Computed values

Calculations on HfSnSSe3 [P3m1, #156] (-2% (0001) biaxial strain) with MACE-MPA-0+D3(BJ) (machine-learned potential) yield a strain energy of 8.485 meV/atom and a mean biaxial stress (tension positive) of -2.912 GPa. Calculations on BaSrF4 [P4/nmm, #129] (+0.5% (001) biaxial strain) with SevenNet-0 (machine-learned potential) yield a mean atomic volume of 18.9 Å3/atom. With optB88-vdW, we obtain for AlB2N3 [Cmc21] an electron band mass of 0.91 m₀. Measurements on LiBr (Fm-3m) find a Poisson's ratio of 0.267 (single crystal, 300 K) and a longitudinal speed of sound of 3.62 km/s (at 298 K). Measurements on LiBr (NaCl structure, Fm-3m) find a transverse speed of sound of 2.072 km/s (polycrystal, derived from elastic constants and density, VRH average) and a Debye temperature of 249 K (298 K, from elastic constants). Calculations on wurtzite LiBr with r²SCAN+D3(BJ) yield a single-crystal elastic constant C33 of 34.27 GPa, a single-crystal elastic constant C44 of 6.88 GPa, a polycrystalline Poisson's ratio ν (Hill average) of 0.356, a longitudinal wave speed cL in a polycrystal of 3.309 km s⁻¹, a polycrystalline shear wave velocity of 1.563 km s⁻¹ and an elastic Debye temperature θD of 180.7 K. With PBEsol, we obtain for ZrTiSi2 [P21/m, #11] (+3% (100) biaxial strain) a computed bandgap energy of 0.00 eV. Experiment gives unstrained Bi8Te9 (R-3m) a volume of 34.02 Å³/atom (diffraction). Calculations on Bi8Te9 [R-3m, #166] (+2.25% [11-20] uniaxial strain) with PBE+D3(BJ) yield a mean atomic volume of 34.0 Å3/atom. With r2SCAN, we obtain for high quartz (SiO2) (+1% (10-10) biaxial strain) a strain energy of 1.755 meV/atom and a mean biaxial stress (tension positive) of 2.230 GPa. With r2SCAN, we obtain for Pb2Cd2SnTe5 [R3m, #160] (+0.75% (0001) biaxial strain) a strain energy of 0.675 meV/atom and a mean biaxial stress (tension positive) of 0.523 GPa.